Compound, Symmetry, measured, Theory, Volume [Å³/atom]
Hf2Sb, I4/mmm, -, r²SCAN, 21.9
Ir2Ru4Pt3Cu3O24, "P2, #3", -, r²SCAN, 10.4
CoMoB4, "Pmma, #51", -, r²SCAN, 8.6
CdBi2O6, "P321, #150", volume = 13.93 Å³/atom (diffraction), r²SCAN, 13.9
Sr2WO5, P21/c, -, HSE06, 17.8
Re5In3Tl2O20, "C2/c, #15", -, r²SCAN, 17.8
TiB3O6, "P6_3cm, #185", -, r²SCAN, 11.8
LuBeAlO4, Pnma, -, r²SCAN, 10.1
GeSi2O6, "C2, #5", -, r²SCAN+rVV10, 12.6
beta-germanium disulphide, -, volume = 25.78 Å³/atom (diffraction), r²SCAN+rVV10, 25.8
HfZn2Rb2S5, "Cmcm, #63", -, r²SCAN, 24.9
Sc2As, "P4/nmm, #129", -, r²SCAN, 19.9
Al3NdC3, "P6_3/mmc, #194", -, r²SCANh, 13.1
Ti4NdPb2NaO12, "Pm, #6", -, r²SCAN, 12.0
Mg2V4B9, P-3m1, -, r²SCAN, 9.2
NiAu2In6, P-3m1, -, r²SCAN, 22.1